Relaxed structures from a DFT study of interstitial Ru in BeO (P63mc)

They can include metastable forms and reference structures, such as a clean host or a free molecule. Learned potentials proposed many of the starting structures, and made any amorphous part.

A periodic cell (Be112O112Ru, charge +5, net moment 3 μB), relaxed in r2SCAN with forces of up to 0.45 eV/Å left:
225
Lattice="-1.3454 11.6517 -4.3705 -9.4179 6.991 4.3705 9.4179 -2.3303 8.741" pbc="T T T"
Ru -1.349 11.646 -3.621
O -1.344 8.544 -2.687
O -4.023 13.2 -2.695
O -2.663 10.897 -2.504
O -0.045 10.899 -2.497
Be -1.347 9.906 -1.926
Be -2.848 12.519 -1.922
O 0.012 3.157 -0.628
O -1.339 5.431 -0.53
O -2.682 7.761 -0.516
O -0.002 7.759 -0.516
O -4.035 10.095 -0.509
O 1.34 10.092 -0.513
O -5.374 12.435 -0.52
O -6.726 14.76 -0.534
O -1.347 10.07 -0.403
O -2.706 12.439 -0.395
Be -1.344 3.892 0.005
Be -2.675 6.202 0.015
Be 0.006 6.203 0.018
Be -4.006 8.536 0.031
Be 1.336 8.525 0.029
Be -5.372 10.899 0.027
Be 2.682 10.878 0.023
Be -6.73 13.215 0.006
Be -8.069 15.525 -0.005
Be -1.34 8.484 0.089
Be -2.71 10.854 0.101
Be 0.019 10.851 0.1
Be -4.081 13.232 0.082
Be -1.345 13.224 0.103
O -5.332 6.218 1.621
O 3.987 8.547 1.627
O -6.685 8.566 1.609
O -8.044 10.909 1.62
O -8.083 15.55 1.646
O -4.019 3.878 1.658
O -1.33 3.868 1.66
O 1.338 3.866 1.665
O -2.67 6.204 1.663
O 0.005 6.202 1.67
O 2.683 6.203 1.668
O -4.028 8.537 1.669
O -1.346 8.523 1.699
O 1.329 8.537 1.67
O -5.379 10.877 1.666
O -2.698 10.864 1.704
O 0.004 10.864 1.704
O 2.687 10.87 1.664
O -9.414 13.213 1.653
O -6.726 13.218 1.653
O -4.054 13.21 1.696
O -1.346 13.218 1.73
O -5.389 15.539 1.657
O -0.005 1.52 1.873
Be -2.692 3.135 2.214
Be 2.698 3.126 2.222
Be 0.002 3.21 2.249
Be -3.987 5.434 2.194
Be -1.335 5.449 2.205
Be 1.343 5.444 2.204
Be 4.009 5.399 2.192
Be -5.351 7.767 2.192
Be -2.686 7.756 2.219
Be -0.003 7.754 2.219
Be 2.641 7.756 2.196
Be -6.711 10.119 2.19
Be -4.041 10.087 2.22
Be -1.347 10.079 2.233
Be 1.346 10.084 2.217
Be 4 10.095 2.186
Be -5.4 12.425 2.208
Be -2.714 12.411 2.214
Be 0.021 12.41 2.212
Be -8.053 12.466 2.192
Be -9.397 14.734 2.214
Be -6.726 14.753 2.19
Be -4.072 14.752 2.191
Be -7.979 17.031 2.237
Be 1.505 0.868 2.45
O -6.686 5.414 3.733
O 5.345 7.732 3.737
O 5.381 3.113 3.845
O -4.037 5.441 3.842
O 4.04 5.431 3.845
O -5.408 7.762 3.841
O 2.697 7.763 3.846
O -6.747 10.069 3.843
O 4.071 10.087 3.837
O -8.07 12.421 3.842
O -5.402 12.412 3.847
O -2.708 12.402 3.846
O 0.018 12.405 3.843
O -6.745 14.752 3.836
O 4.033 0.776 3.857
O -2.686 3.108 3.862
O 0.003 3.11 3.889
O 2.686 3.105 3.874
O -1.342 5.429 3.864
O 1.349 5.427 3.871
O -8.106 7.734 3.873
O -2.699 7.759 3.859
O 0.004 7.754 3.865
O -4.054 10.082 3.859
O -1.345 10.086 3.867
O 1.362 10.084 3.856
O -4.063 14.752 3.852
O 1.36 0.785 3.975
Be -1.347 13.047 4.335
Be 5.38 1.567 4.377
Be -4.043 3.893 4.376
Be -1.357 3.894 4.398
Be 1.356 3.889 4.398
Be 4.047 3.886 4.38
Be -5.372 6.217 4.366
Be -2.693 6.215 4.379
Be -0.001 6.215 4.378
Be 2.699 6.215 4.37
Be 5.382 6.194 4.369
Be -4.032 8.538 4.385
Be -1.347 8.534 4.385
Be 1.347 8.536 4.382
Be 4.031 8.542 4.368
Be -6.67 8.568 4.42
Be -2.704 10.836 4.388
Be 0.012 10.837 4.387
Be -8.057 10.887 4.38
Be -5.386 10.866 4.385
Be 2.695 10.861 4.379
Be 5.329 10.906 4.407
Be -6.737 13.2 4.382
Be -4.062 13.162 4.354
Be 1.376 13.152 4.356
Be -5.436 15.544 4.35
Be 2.737 1.572 4.452
Be -1.336 14.691 5.808
O 6.7 -0.761 5.998
O 5.385 1.556 6.027
O 4.047 3.884 6.029
O 6.724 3.9 6.021
O -5.403 6.213 6.017
O -2.695 6.211 6.036
O 2.692 6.209 6.046
O 5.393 6.228 6.017
O -4.045 8.534 6.03
O -1.347 8.543 6.033
O 1.353 8.544 6.031
O 4.06 8.539 6.016
O -5.399 10.856 6.035
O -2.701 10.864 6.034
O 0.006 10.867 6.031
O 2.71 10.857 6.025
O -4.057 13.161 5.998
O -1.344 13.162 5.987
O 1.371 13.162 5.995
O 2.711 1.555 6.066
O -1.346 3.88 6.079
O 1.343 3.887 6.109
O 0.005 6.21 6.073
O -6.731 8.539 6.062
O -2.709 15.523 6.085
Be -0.013 3.101 6.53
Be -4.038 5.434 6.549
Be 4.05 5.425 6.545
Be -1.365 5.45 6.528
Be 1.356 5.459 6.487
Be -2.693 7.777 6.55
Be -0.001 7.801 6.537
Be 2.688 7.78 6.542
Be -4.254 14.633 6.469
Be 4.056 0.764 6.575
Be 6.713 0.809 6.555
Be 2.738 3.092 6.555
Be 5.395 3.104 6.557
Be 8.06 3.149 6.562
Be 6.711 5.414 6.583
Be 5.298 7.714 6.606
Be -5.35 7.76 6.585
Be -4.041 10.087 6.567
Be -1.348 10.099 6.556
Be 1.349 10.1 6.557
Be 4.015 10.087 6.578
Be -2.704 12.395 6.556
Be 0.016 12.398 6.556
Be 2.723 12.391 6.561
Be -2.759 15.393 7.734
O 8.128 -1.584 8.138
O 4.064 0.759 8.215
O 6.755 0.754 8.21
O 2.727 3.091 8.213
O 5.406 3.094 8.205
O -4.053 5.443 8.2
O -1.359 5.446 8.247
O 4.067 5.437 8.193
O -2.698 7.779 8.202
O 0 7.793 8.21
O 2.71 7.792 8.19
O -1.347 10.117 8.206
O 1.348 10.115 8.203
O -2.678 12.453 8.207
O -0.006 12.451 8.207
O -1.332 14.805 8.241
O -0.006 3.109 8.379
O 1.347 5.446 8.377
Be 1.42 3.845 8.534
Be -1.436 3.896 8.612
Be -0.05 6.286 8.589
Be 5.394 1.551 8.747
Be 4.097 3.885 8.721
Be -2.758 6.256 8.703
Be 2.824 6.292 8.692
Be -1.373 8.584 8.713
Be 1.371 8.583 8.713
Be -2.693 10.874 8.739
Be 0.003 10.875 8.739
Be -1.338 13.139 8.784
Be 1.409 5.468 10.176
O -1.37 8.584 10.365
O 1.369 3.873 10.455
O 0.005 6.241 10.46
Be -1.414 5.481 10.643
Be 2.901 2.987 10.838
Be 0.001 8.014 10.838
Be 1.447 3.826 12.088
Be 0.092 6.346 12.107

A periodic cell (Be52O52Ru), relaxed in r2SCAN with forces of up to 0.64 eV/Å left:
105
Lattice="6.7271 6.991 0 -2.6908 9.3213 0 4.0363 2.3303 8.741" pbc="T T T"
Be -0.018 6.181 0.012
Be 1.364 8.505 0
Be -0.006 10.835 0.014
Be 2.709 10.825 0.007
O 3.921 5.304 0.083
Be 2.632 6.171 0.092
Be -1.287 8.511 0.052
Be 1.331 13.089 0.142
Be 4.054 13.158 0.054
Be 5.487 6.116 0.251
O 1.337 3.878 1.631
O 1.344 8.511 1.64
O 4.028 8.501 1.623
O 6.708 8.515 1.65
O 2.709 10.823 1.648
O 5.362 10.85 1.636
O -0.031 6.187 1.664
O -1.325 8.533 1.726
O -0.031 10.83 1.678
O 4.028 13.16 1.709
O 2.607 6.224 1.758
O 5.436 6.188 1.793
O 1.357 13.065 1.777
Be 6.715 10.111 2.124
Be 2.665 3.08 2.188
Be 1.308 5.426 2.22
Be 4 5.381 2.15
Be 0.019 7.736 2.19
Be 5.343 7.741 2.181
Be 2.673 7.75 2.21
Be -1.371 10.076 2.186
Be 1.362 10.052 2.15
Be 4.036 10.055 2.181
Be 2.701 12.354 2.247
Be 5.369 12.397 2.207
Be 4.065 14.705 2.251
O 2.653 3.143 3.78
O 4.021 5.419 3.841
O 0.011 7.742 3.84
O 5.289 7.742 3.78
O 2.675 7.753 3.847
O 1.386 10.042 3.752
O 4.048 10.074 3.84
O 6.696 10.157 3.754
O 1.319 5.432 3.859
O 2.696 12.389 3.889
O 5.372 12.427 3.861
O 4.036 14.725 3.881
O 8.005 7.772 3.954
Be 6.473 8.681 4.19
Be 0.11 10.924 4.241
Be 1.329 3.886 4.344
Be 5.403 15.425 4.325
Be 4.04 3.884 4.364
Be 2.681 6.198 4.372
Be 5.347 6.193 4.358
Be 1.354 8.528 4.366
Be 3.98 8.532 4.393
Be 2.705 10.842 4.399
Be 5.363 10.896 4.392
Be 4.029 13.175 4.415
Be 6.725 13.187 4.404
Be 7.569 7.759 5.585
O 0.516 11.131 5.679
O 6.361 8.655 5.772
O 4.103 3.968 6.027
O 2.687 6.2 6.029
O 5.386 6.235 6.023
O 1.366 8.525 6.004
O 3.955 8.53 6.041
O 5.413 10.903 6.037
O 8.084 10.874 5.981
O 6.729 13.226 6.047
O 5.354 15.535 6
O 2.819 10.861 6.054
O 4.056 13.214 6.053
Be 2.761 3.15 6.402
Be 6.759 10.044 6.538
Be 1.448 10.09 6.526
Be 8.069 12.415 6.548
Be 4.044 5.458 6.562
Be 2.662 7.744 6.569
Be 5.279 7.773 6.556
Be 4.091 10.088 6.581
Be 2.721 12.416 6.562
Be 5.398 12.428 6.582
Be 4.019 14.751 6.596
Be 6.752 14.796 6.6
Ru 8.74 8.014 7.074
O 4.026 5.391 8.215
O 6.721 5.391 8.232
O 2.683 7.718 8.221
O 5.354 7.742 8.202
O 9.396 9.942 8.167
O 6.721 10.037 8.201
O 4.07 10.064 8.234
O 2.696 12.388 8.226
O 5.385 12.399 8.232
O 8.079 12.36 8.195
O 6.735 14.71 8.252
O 8.187 17.036 8.367
Be 4.039 3.826 8.716
Be 5.379 6.193 8.738
Be 8.057 10.796 8.712
Be 9.405 13.162 8.735

A periodic cell (Be52O52Ru), relaxed in r2SCAN with forces of up to 0.62 eV/Å left:
105
Lattice="6.7271 6.991 0 -2.6908 9.3213 0 4.0363 2.3303 8.741" pbc="T T T"
Be -0.01 6.2 0.075
Be 2.79 6.2 0.143
Be 1.387 8.611 0.143
Be 4.125 8.578 0.076
O 5.403 6.21 1.639
O -1.359 8.55 1.646
O 6.772 8.542 1.638
O 0.031 10.884 1.615
O 2.721 10.876 1.639
O 5.42 10.892 1.64
O 1.383 13.19 1.625
O 4.052 13.208 1.617
O 1.373 3.849 1.657
O 2.743 6.123 1.73
O 0 6.208 1.703
O 1.3 8.607 1.732
O 4.156 8.597 1.754
Be 2.685 7.75 2.02
Be 2.732 3.095 2.145
Be -1.296 10.089 2.142
Be 6.764 10.095 2.144
Be 1.36 5.42 2.164
Be 4.071 5.405 2.197
Be -0.013 7.778 2.186
Be 5.442 7.754 2.168
Be 1.358 10.119 2.194
Be 4.075 10.131 2.164
Be 2.719 12.429 2.152
Be 5.393 12.45 2.165
Be 4.053 14.756 2.16
O 2.591 7.699 3.65
O 2.751 3.09 3.794
O 1.339 5.427 3.807
O 4.053 5.41 3.836
O 5.405 7.735 3.831
O 8.127 7.745 3.775
O -0.027 7.756 3.832
O 1.366 10.104 3.829
O 4.046 10.109 3.83
O 6.776 10.101 3.829
O 2.718 12.43 3.811
O 5.379 12.455 3.787
O 4.044 14.749 3.817
Be 3.92 8.464 4.062
Be 1.479 3.925 4.254
Be 2.676 6.204 4.31
Be 5.394 6.157 4.322
Be 1.323 8.521 4.308
Be 6.792 8.486 4.26
Be 2.676 10.898 4.32
Be 5.385 10.931 4.262
Be 4.077 3.868 4.367
Be 0.031 10.863 4.358
Be 4.055 13.208 4.361
Be 6.73 13.208 4.355
Be 5.388 15.528 4.355
O 3.599 8.287 5.601
O 6.967 8.582 5.829
Be 6.924 10.179 5.801
O 5.555 11.03 5.835
O 8.224 10.914 5.928
O 4.095 3.853 6.012
O 2.656 6.138 5.998
O 5.339 6.208 5.968
Be 4.974 7.733 6.048
O 1.249 8.535 5.995
Be 3.842 9.749 6.03
O 2.706 10.83 5.969
O 4.055 13.215 6.007
O 6.749 13.226 6.01
O 5.358 15.542 6.005
O 6.785 17.868 6.006
Be 4.023 5.402 6.539
Be 2.513 7.662 6.502
Be 8.124 7.774 6.542
Be 1.347 10.075 6.539
Be 2.751 12.396 6.548
Be 8.076 12.405 6.548
Be 5.42 12.452 6.541
Be 4.022 14.791 6.543
Be 6.685 14.76 6.538
Be 2.753 3.094 6.552
Ru 5.526 9.391 7.112
O 4.064 5.439 8.189
O 6.74 5.444 8.183
O 2.701 7.764 8.162
O 8.11 7.773 8.191
O 9.465 10.104 8.202
O 2.728 12.419 8.187
O 5.416 12.431 8.191
O 8.106 12.431 8.203
O 6.737 14.756 8.19
O 8.105 17.087 8.183
O 5.423 7.778 8.418
O 4.087 10.105 8.418
Be 4.082 3.882 8.719
Be 5.413 6.224 8.731
Be 9.45 8.547 8.724
O 6.845 10.154 8.737
Be 2.731 10.868 8.729
Be 4.07 13.205 8.709
Be 6.753 13.203 8.723
Be 9.448 13.212 8.716
Be 5.402 15.539 8.717
Be 8.086 15.539 8.71

A periodic cell (Be52O52Ru, charge +1, net moment 1 μB), relaxed in r2SCAN with forces of up to 0.42 eV/Å left:
105
Lattice="6.7271 6.991 0 -2.6908 9.3213 0 4.0363 2.3303 8.741" pbc="T T T"
Be 0 1.52 0.019
Be 1.319 3.835 0.018
Be 5.39 6.185 0.007
Be -1.354 8.531 0.016
Be 1.346 13.179 0.006
Be 2.679 7.518 1.303
O 1.279 8.307 1.456
O 4.1 8.273 1.462
O 2.672 6.034 1.558
O 2.689 11.127 1.603
O 1.301 3.857 1.667
O 4.009 3.9 1.667
O -0.007 6.181 1.655
O 5.399 6.152 1.661
O -1.332 8.544 1.668
O 6.714 8.515 1.672
O -0.044 10.926 1.651
O 5.407 10.909 1.659
O 4.071 13.239 1.666
Be 2.634 3.171 2.202
Be 1.317 5.401 2.198
Be 4.029 5.43 2.2
Be -0.001 7.727 2.178
Be 5.387 7.695 2.183
Be -1.358 10.083 2.201
Be 6.712 10.061 2.208
Be 5.417 12.478 2.202
Be 2.696 12.602 2.203
Be 4.062 14.769 2.199
Be 4.077 10.55 2.263
Be 1.293 10.558 2.255
Ru 2.687 9.069 2.708
O 4.025 5.413 3.847
O 5.361 7.741 3.848
O 0.011 7.757 3.846
O 8.064 7.761 3.848
O 4.044 14.756 3.849
O 2.672 3.107 3.852
O 1.333 5.399 3.853
O 6.711 10.075 3.861
O 1.328 10.18 3.885
O 4.046 10.174 3.903
O 5.389 12.428 3.857
O 2.695 12.466 3.854
O 2.677 7.635 4.259
Be 1.325 3.865 4.392
Be 4.025 3.887 4.392
Be 5.372 6.179 4.383
Be 6.707 8.517 4.379
Be -0.053 10.885 4.407
Be 5.422 10.886 4.424
Be 4.051 13.222 4.398
Be 6.738 13.191 4.39
Be 5.381 15.525 4.378
Be 2.68 6.117 4.455
Be 1.311 8.41 4.534
Be 4.055 8.395 4.526
Be 2.685 10.969 4.477
O 4.04 3.855 6.028
O 5.367 6.179 6.03
O 6.717 8.508 6.032
O 9.405 8.528 6.024
O 8.056 10.838 6.049
O 4.038 13.191 6.04
O 6.732 13.194 6.04
O 5.372 15.512 6.019
O 2.682 6.118 6.12
O 1.306 8.55 6.111
O 4.062 8.534 6.101
O 2.681 10.877 6.059
O 5.391 10.865 6.058
Be 2.702 3.079 6.547
Be 8.079 7.733 6.54
Be 4.032 5.391 6.595
Be 2.679 7.721 6.564
Be 5.375 7.718 6.572
Be 6.723 10.05 6.551
Be 1.329 10.096 6.594
Be 4.023 10.081 6.569
Be 2.69 12.427 6.589
Be 5.385 12.43 6.564
Be 8.06 12.394 6.588
Be 4.029 14.746 6.563
Be 6.703 14.751 6.588
O 4.028 5.395 8.239
O 6.72 5.426 8.216
O 2.679 7.74 8.223
O 5.351 7.699 8.196
O 8.093 7.718 8.178
O 6.718 10.012 8.237
O 3.992 10.068 8.18
O 9.454 10.056 8.168
O 2.699 12.416 8.229
O 5.378 12.425 8.219
O 8.053 12.404 8.239
O 6.719 14.761 8.207
O 8.073 17.083 8.226
Be 6.72 8.343 8.633
Be 5.294 10.868 8.643
Be 8.151 10.85 8.649
Be 4.018 8.516 8.737
Be 4.024 13.204 8.734
Be 6.723 13.227 8.715
Be 9.418 13.189 8.734
Be 8.078 15.533 8.74

A periodic cell (Be52O52Ru, charge +3, net moment 1 μB), relaxed in r2SCAN with forces of up to 0.32 eV/Å left:
105
Lattice="6.7271 6.991 0 -2.6908 9.3213 0 4.0363 2.3303 8.741" pbc="T T T"
Be 1.387 3.954 0.009
Be 0.012 6.215 0.004
Be 2.691 6.242 0.006
Be 1.368 8.558 0.014
Be 3.993 8.59 0.033
Be 0.074 10.903 0.039
Be 2.698 10.876 0.014
Be 5.363 10.936 0.01
Be 4.033 13.149 0.016
Be 1.356 13.196 0.011
Ru 6.733 6.87 0.632
O 0.006 6.232 1.641
O 2.712 6.226 1.644
O 1.359 3.905 1.653
O 4.044 3.898 1.659
O 1.346 8.553 1.659
O 4.05 8.56 1.664
O 6.747 8.586 1.701
O 0.011 10.883 1.684
O 2.697 10.884 1.673
O 5.391 10.896 1.656
O 4.04 13.22 1.663
O 5.4 6.232 1.888
O -1.354 8.562 1.902
Be 2.701 3.136 2.194
Be 4.002 5.425 2.21
Be 1.357 5.466 2.186
Be 0.046 7.742 2.209
Be 2.691 7.77 2.188
Be 1.37 10.098 2.198
Be 4.045 10.125 2.195
Be 6.74 10.206 2.221
Be 2.689 12.43 2.191
Be 5.402 12.443 2.195
Be 5.28 7.828 2.35
Be -1.231 10.156 2.364
Be 4.038 14.624 2.405
O 1.353 5.455 3.829
O 0.013 7.767 3.847
O 2.704 7.778 3.824
O 6.741 10.12 3.832
O 5.393 12.44 3.837
O 2.704 3.12 3.858
O 4.036 5.453 3.853
O 5.384 7.804 3.906
O 8.091 7.802 3.938
O 1.354 10.116 3.895
O 4.046 10.112 3.854
O 2.703 12.431 3.861
O 4.039 14.737 3.95
Be 4.05 3.918 4.336
Be 1.356 8.51 4.341
Be 2.722 10.886 4.314
Be 1.347 3.922 4.353
Be 2.687 6.23 4.367
Be 5.38 6.228 4.411
Be 4.02 8.552 4.388
Be 6.716 8.592 4.402
Be 0.008 10.911 4.368
Be 5.406 10.9 4.359
Be 4.067 13.185 4.408
Be 6.739 13.208 4.379
Be 5.403 15.515 4.403
O 4.052 3.93 6.001
O 2.689 6.23 6.017
O 5.399 6.229 6.043
O 1.346 8.504 5.982
O 4.035 8.531 6.017
O 6.701 8.575 6.026
O 5.429 10.892 6.002
O 8.082 10.905 6.007
O 4.06 13.203 6.041
O 6.734 13.206 6.031
O 5.386 15.512 6.031
O 9.409 8.56 6.12
O 2.722 10.881 6.117
Be 1.356 10.004 6.325
Be 2.697 3.234 6.419
Be 2.706 12.534 6.426
Be 4.04 5.518 6.516
Be 7.913 7.685 6.474
Be 4.211 10.024 6.466
Be 2.694 7.758 6.556
Be 5.375 7.769 6.57
Be 6.756 10.125 6.562
Be 5.413 12.433 6.568
Be 8.074 12.458 6.558
Be 6.727 14.732 6.564
Be 4.041 14.753 6.573
Be 9.298 8.474 7.816
Be 2.824 10.791 7.823
O 8.077 16.989 8.035
O 8.019 7.738 8.134
O 4.114 10.077 8.13
O 9.422 10.13 8.126
O 2.704 12.458 8.14
O 6.728 5.433 8.228
O 4.044 5.562 8.176
O 2.689 7.794 8.208
O 5.398 7.799 8.211
O 6.756 10.119 8.21
O 5.39 12.429 8.221
O 8.091 12.441 8.218
O 6.731 14.753 8.218
Be 4.064 4.17 8.665

A periodic cell (Be52O52Ru, net moment 2 μB), relaxed in HSE06 with forces of up to 0.30 eV/Å left:
105
Lattice="6.7271 6.991 0 -2.6908 9.3213 0 4.0363 2.3303 8.741" pbc="T T T"
Be 2.64 6.219 0.004
Be 1.402 8.544 0.02
Be 0.027 10.925 0.009
Be 2.693 10.888 0.006
O 4.794 6.46 1.474
O -0.718 8.816 1.514
Ru 4.068 15.558 1.486
O 1.333 3.903 1.649
O 4.037 3.932 1.645
O -0.04 6.226 1.646
O 6.751 8.586 1.622
O 4.021 8.668 1.648
O 5.408 10.859 1.646
O 2.534 6.212 1.653
O 1.504 8.549 1.658
O 2.68 10.88 1.653
O 0.085 11.014 1.655
O 4.024 12.993 1.665
Be 2.7 3.177 2.188
Be 1.279 5.439 2.191
Be 3.883 5.464 2.179
Be 0.163 7.776 2.192
Be 2.745 7.769 2.185
Be 5.264 7.83 2.189
Be 1.372 10.098 2.176
Be 4.031 10.147 2.192
Be 6.74 10.098 2.177
Be -1.18 10.184 2.2
Be 2.619 12.373 2.176
Be 5.423 12.358 2.175
Be 4.031 14.107 2.72
O 2.692 3.133 3.84
O 1.324 5.442 3.846
O 4.022 5.446 3.836
O 0.017 7.763 3.841
O 2.706 7.767 3.842
O 5.372 7.763 3.833
O 8.093 7.771 3.837
O 1.349 10.102 3.835
O 4.039 10.114 3.847
O 6.729 10.097 3.826
O 2.692 12.437 3.854
O 5.373 12.431 3.853
O 4.033 14.652 4.123
Be 6.726 8.541 4.347
Be 1.337 3.894 4.369
Be 4.028 3.903 4.377
Be 2.677 6.222 4.375
Be 5.352 6.218 4.404
Be 1.358 8.548 4.372
Be 4.033 8.55 4.374
Be 0.01 10.894 4.372
Be 2.685 10.866 4.379
Be 5.393 10.862 4.375
Be 6.728 13.212 4.39
Be 5.413 15.535 4.395
Be 4.039 13.094 4.564
O 4.042 3.901 6.011
O 2.683 6.223 6.02
O 5.365 6.229 6.043
O 1.343 8.547 6.011
O 4.03 8.548 6.009
O 6.712 8.55 5.992
O 9.407 8.567 6.003
O 2.69 10.882 6.021
O 5.396 10.878 6.014
O 8.063 10.892 6.005
O 6.719 13.213 6.033
O 5.395 15.543 6.029
O 4.049 13.164 6.119
Be 2.684 3.137 6.523
Be 8.05 7.773 6.518
Be 1.33 10.107 6.543
Be 4.052 10.095 6.527
Be 6.736 10.096 6.547
Be 4.028 5.452 6.561
Be 2.684 7.778 6.55
Be 5.371 7.778 6.554
Be 2.675 12.431 6.574
Be 5.405 12.411 6.603
Be 8.069 12.441 6.554
Be 4.036 14.771 6.564
Be 6.728 14.769 6.563
O 7.985 7.756 8.132
O 4.106 10.081 8.148
O 9.399 10.161 8.143
O 8.009 17.066 8.143
O 4.03 5.456 8.197
O 6.725 5.464 8.203
O 2.679 7.781 8.199
O 5.351 7.773 8.194
O 6.75 10.1 8.195
O 5.398 12.427 8.233
O 2.716 12.488 8.178
O 8.067 12.459 8.198
O 6.71 14.764 8.209
Be 9.213 8.625 8.644
Be 4.036 3.902 8.719
Be 5.372 6.23 8.736
Be 4.021 8.553 8.729
Be 8.07 10.916 8.738
Be 2.937 10.986 8.706
Be 9.418 13.216 8.732
Be 8.054 15.543 8.712
Be 5.37 15.562 8.726

A periodic cell (Be52O52Ru), relaxed in HSE06 with forces of up to 0.41 eV/Å left:
105
Lattice="6.7271 6.991 0 -2.6908 9.3213 0 4.0363 2.3303 8.741" pbc="T T T"
Be 1.337 3.894 0.002
Be 2.635 6.211 0.006
Be 1.407 8.539 0.018
Be 0.043 10.934 0.006
Be 2.689 10.879 0.013
Be 5.384 10.875 0.006
Be 4.011 13.166 0.015
Ru 4.046 15.78 1.309
O 4.781 6.475 1.443
O -0.721 8.835 1.483
O 1.33 3.895 1.659
O 4.042 3.94 1.652
O -0.047 6.232 1.652
O 2.525 6.209 1.659
O 1.499 8.552 1.661
O 6.768 8.561 1.692
O 4.009 8.68 1.655
O 2.691 10.891 1.664
O 5.411 10.859 1.662
O 0.106 11.025 1.661
O 4.025 13.028 1.712
Be 2.708 3.184 2.197
Be 1.27 5.437 2.196
Be 3.884 5.468 2.169
Be 0.156 7.781 2.178
Be 2.734 7.767 2.186
Be 5.203 7.825 2.214
Be 1.39 10.104 2.183
Be 6.739 10.096 2.21
Be -1.121 10.191 2.227
Be 4.032 10.155 2.207
Be 2.636 12.388 2.209
Be 5.409 12.368 2.207
Be 4.041 14.33 2.539
O 2.691 3.125 3.849
O 1.327 5.438 3.848
O 4.023 5.442 3.828
O 0.015 7.76 3.829
O 2.702 7.76 3.842
O 5.362 7.755 3.837
O 8.106 7.763 3.845
O 1.349 10.093 3.845
O 6.73 10.092 3.845
O 4.035 10.107 3.862
O 2.678 12.412 3.868
O 5.388 12.409 3.862
O 4.034 14.658 4.021
Be 6.726 8.533 4.348
Be 1.338 3.891 4.375
Be 4.031 3.896 4.376
Be 2.679 6.216 4.379
Be 5.358 6.205 4.391
Be 1.355 8.54 4.377
Be 4.024 8.544 4.386
Be 0.019 10.886 4.391
Be 2.68 10.86 4.399
Be 5.392 10.86 4.388
Be 6.726 13.204 4.389
Be 5.408 15.523 4.382
Be 4.041 13.114 4.485
O 4.041 3.901 6.008
O 2.687 6.214 6.026
O 5.372 6.215 6.032
O 1.34 8.537 6.02
O 4.028 8.537 6.017
O 6.71 8.542 5.991
O 9.414 8.554 6.027
O 2.681 10.869 6.048
O 5.394 10.87 6.021
O 8.06 10.886 6.006
O 6.724 13.206 6.032
O 5.39 15.529 6.015
O 4.053 13.173 6.07
Be 2.684 3.139 6.518
Be 8.044 7.758 6.514
Be 4.053 10.084 6.532
Be 2.688 12.441 6.548
Be 4.032 5.444 6.566
Be 2.68 7.767 6.563
Be 5.371 7.766 6.556
Be 1.33 10.081 6.589
Be 6.734 10.09 6.55
Be 5.398 12.413 6.586
Be 8.069 12.435 6.559
Be 4.038 14.759 6.557
Be 6.725 14.757 6.569
O 7.974 7.745 8.125
O 4.113 10.073 8.149
O 9.391 10.175 8.127
O 4.034 5.443 8.214
O 6.727 5.464 8.201
O 2.68 7.761 8.214
O 5.347 7.765 8.199
O 6.752 10.093 8.199
O 5.395 12.421 8.226
O 2.741 12.516 8.152
O 8.066 12.454 8.205
O 6.699 14.74 8.217
O 7.988 16.981 8.209
Be 9.189 8.63 8.615
Be 4.044 3.892 8.719
Be 4.015 8.544 8.736
Be 8.066 10.916 8.74
Be 2.983 11.022 8.681
Be 5.372 15.555 8.73

A periodic cell (Be52O52Ru, charge +5, net moment 3 μB), relaxed in DD-RSH-CAM with forces of up to 0.17 eV/Å left:
105
Lattice="6.7271 6.991 0 -2.6908 9.3213 0 4.0363 2.3303 8.741" pbc="T T T"
Be 1.35 3.894 0.012
Be -0.008 6.204 0.002
Be 2.674 6.221 0.005
Be 1.337 8.543 0.005
Be 2.687 10.869 0.011
Be 5.372 10.873 0.008
Be 1.338 13.19 0.009
Be 3.965 8.585 0.05
Be 0.044 10.89 0.065
Be 4.037 13.14 0.059
Ru 6.712 6.993 0.745
O -0.015 6.225 1.649
O 1.336 3.874 1.664
O 4.033 3.892 1.695
O 2.696 6.211 1.651
O 1.321 8.545 1.677
O 4.029 8.548 1.679
O 0.003 10.868 1.739
O 2.676 10.876 1.727
O 5.389 10.866 1.656
O 4.017 13.189 1.718
O 5.423 6.252 1.85
O 6.716 8.475 1.854
O -1.431 8.585 1.862
Be 2.669 12.422 2.143
Be 2.673 3.131 2.196
Be 1.336 5.444 2.182
Be 3.956 5.421 2.215
Be 0.065 7.703 2.222
Be 2.671 7.753 2.193
Be 1.35 10.075 2.153
Be 4.054 10.107 2.195
Be 6.724 10.185 2.22
Be 5.404 12.408 2.205
Be 5.219 7.858 2.43
Be -1.227 10.174 2.441
Be 4.022 14.589 2.429
O 1.337 5.442 3.832
O -0.016 7.748 3.842
O 2.681 7.762 3.829
O 6.726 10.103 3.842
O 5.395 12.42 3.844
O 2.683 3.119 3.892
O 4.025 5.446 3.858
O 5.352 7.778 3.946
O 4.051 10.086 3.851
O 4.035 14.735 3.947
O 8.081 7.781 3.975
O 1.337 10.099 4.044
O 2.68 12.424 4.046
Be 2.747 10.835 4.205
Be 3.986 3.94 4.28
Be 1.299 3.925 4.363
Be 2.655 6.226 4.372
Be 5.375 6.22 4.434
Be 1.331 8.419 4.361
Be 3.996 8.529 4.423
Be 6.688 8.584 4.435
Be -0.048 10.92 4.368
Be 5.406 10.882 4.38
Be 4.147 13.216 4.417
Be 6.731 13.184 4.4
Be 5.396 15.501 4.442
Be 1.358 10.03 5.863
Be 2.73 12.436 5.868
O 2.658 6.247 6.014
O 5.395 6.228 6.043
O 1.321 8.505 6.005
O 4.016 8.518 6.034
O 6.684 8.564 6.045
O 5.415 10.875 6.017
O 8.059 10.894 6.019
O 4.061 13.187 6.035
O 4.036 3.907 6.126
O 9.411 8.544 6.123
O 2.706 10.855 6.127
O 6.718 13.199 6.053
O 5.361 15.488 6.052
Be 2.626 3.159 6.341
Be 4.016 5.665 6.508
Be 7.857 7.645 6.513
Be 4.218 9.995 6.503
Be 2.659 7.78 6.586
Be 5.363 7.77 6.593
Be 6.734 10.112 6.585
Be 5.4 12.416 6.593
Be 8.054 12.454 6.577
Be 4.021 14.721 6.598
Be 6.713 14.729 6.593
Be 2.787 10.813 7.745
Be 4.126 4.02 7.758
Be 9.344 8.398 7.751
O 4.035 5.492 8.13
O 8.029 7.724 8.13
O 4.077 10.077 8.127
O 6.716 5.402 8.248
O 2.665 7.78 8.232
O 5.376 7.767 8.226
O 6.742 10.106 8.231
O 9.482 10.058 8.168
O 8.069 12.419 8.238
O 2.632 12.382 8.293
O 5.366 12.427 8.255
O 6.731 14.763 8.255
O 8.076 17.15 8.284
